First-principles data

[LDA] Mg3ZnO4 [P4/mmm], -1.5% uniaxial strain along [001]: lowest q = 0 optical phonon frequency ν_opt (minus sign if imaginary) = 148.4 cm^-1, ⟨ε_∞⟩ = 3.554, n_∞ (orientational average) = 1.885, linear birefringence (e-ray index minus o-ray index) = -0.037
[PBE+D3(BJ)] zinc-blende InAs, under biaxial strain of +3% in the (110) plane (remark: without LO-TO splitting): ω_max(Γ) = 201 cm^-1 [measured: unstrained InAs (zinc blende, F-43m): highest zone-centre phonon 218.7 cm⁻¹ (300 K, micro-Raman backscattering)]
[PBEsol] AgCu4NiSn2 [Amm2]: D(E) averaged from about 0.2 eV below to about 0.2 eV above E_F = 0.383 states/eV per atom
[PBE] La4N2S3 [Pnnm, #58]: lowest q = 0 optical phonon frequency ν_opt (minus sign if imaginary) = 37.20 cm^-1
[WC] ZrSi5C6 [P31m]: CBM effective mass = 0.56 mₑ
[SevenNet-0 (machine-learned potential)] CSnO4 [C2, #5]: heat of formation = -1.1 eV per atom
[MACE-MPA-0+D3(BJ) (machine-learned potential)] Ga4PAs2Sb [P3m1]: lowest q = 0 optical phonon frequency ν_opt (minus sign if imaginary) = 44.32 cm^-1
[PBE] CoAu2InSn [P3m1] (remark: doubtful): D(E) averaged from about 0.2 eV below to about 0.2 eV above E_F = 0.889 states/eV per atom
[vdW-DF] Hf2Ti2TaN5 [Imm2, #44]: D(E) averaged from about 0.2 eV below to about 0.2 eV above E_F = 0.422 states/eV per atom
[PBEsol] ordered Sn0.25Ge0.75Te [R-3m, #166]: heat of formation = -0.1 eV per atom
[WC] InGaPSb [P3m1] (remark: doubtful): mean Fermi velocity ⟨v_F⟩ = 3.653 10⁵ m/s
[PBE] Nb2Mo3Co3 [Amm2, #38]: volume = 15 Å³/atom
[PET-MAD-S 1.6+D3(BJ) (machine-learned potential)] ordered Al0.5Ga1.5O3 [Cm, #8], under biaxial strain of +1.5% in the (001) plane: energy difference ΔE with respect to the unstrained lattice = 5.413 meV/atom, avg. in-plane stress (+ = tension) = 5.601 GPa
[PBE0] ordered In0.75Ga0.25P0.5As0.5 [Cm, #8], under biaxial strain of +2% in the (001) plane (remark: doubtful: the step to a band edge, which was taken from another method's bands, may not hold here): calculated E_g^dir = 0.838 eV
[PBEsol+SOC] PdSe2 [Pa-3]: D(E) averaged from about 0.4 eV below to about 0.4 eV above E_F = 0.559 states/eV per atom
[PBE] Al2B2N3Sb [Amm2, #38], external pressure of 16 GPa: volume = 11 Å³/atom
[PBE] Fe13Co3 [P4/mmm, #123], under biaxial strain of -3% in the (001) plane: magnetic moment per atom = 2.3 μ_B/atom
[PBEsol] PtGe [P213]: volume = 16 Å³/atom [measured: PtGe (Pnma): volume 16.14 Å³/atom (diffraction)]
[r2SCAN] Ga2AlN3 [R3, #146] (remark: doubtful: it includes the strain energy of another functional's geometry): heat of formation = -0.9 eV per atom
[PBE] CdHgZnTe3 [P3m1, #156]: heat of formation = -0.4 eV per atom
[LDA] Mo2S3Se [P3m1], +3.6% shear strain between [11-20] and [0001]: lowest q = 0 optical phonon frequency ν_opt (minus sign if imaginary) = 33.13 cm^-1
[PBEsol] ZrSSe, sheet, under an in-plane biaxial strain of +0.8% (remark: doubtful): E_vac − E_VBM = 5.8 eV
[PBE+D3(BJ)] Ti2Sn3S10 [C2/m], +1.5% uniaxial strain along [010]: volume = 21 Å³/atom
[PBE] Ti2Nb3CrN6 [P3m1, #156]: D(E) averaged from about 0.4 eV below to about 0.4 eV above E_F = 0.422 states/eV per atom, spin polarization P close to the Fermi level = -2.34 %, maximum spin magnetic moment on a single atom = 2.112 Bohr magnetons
[GW (G0W0@LDA)] B3 BeSe, ε_[111] = -3.6%, uniaxial: calculated E_gap = 3.2 eV [measured: unstrained BeSe (F-43m): band gap 4.2 eV]
[LDA] ordered Sn0.5Ge0.5N [I-42d, #122], external pressure of 9 GPa (remark: doubtful: the gap is so narrow that the bands may be crossed or inverted): calculated E_gap = 0.0 eV
[PBEsol] Be2TaVC2 [P-6m2], +0.75% biaxial strain in the (10-10) plane: volume = 9 Å³/atom
[r2SCAN] ZrO2 [Pca21], at 7.5 GPa: enthalpy difference with respect to the P42/nmc structure = -4.750 meV/atom
[LDA] CsCl-type VFe (remark: doubtful): single-crystal elastic constant C11 = 307.4 GPa
[BLYP] La2CoZrO6 [Fm-3m, #225] (remark: not the ground state): D(E) averaged from about 0.2 eV below to about 0.2 eV above E_F = 0.328 states/eV per atom, spin polarization P close to the Fermi level = 86.93 %, maximum spin magnetic moment on a single atom = 0.940 Bohr magnetons
[PBEsol+D3] CuCdInO3 [P3m1, #156]: calculated E_gap = 0.0 eV
[PET-MAD-S 1.6 (machine-learned potential)] Zn3O4 [Fd-3m, #227]: G_H = 27.03 GPa, E_VRH = 76.58 GPa, single-crystal elastic constant C11 = 157.9 GPa, single-crystal elastic constant C12 = 150.7 GPa, single-crystal elastic constant C44 = 73.63 GPa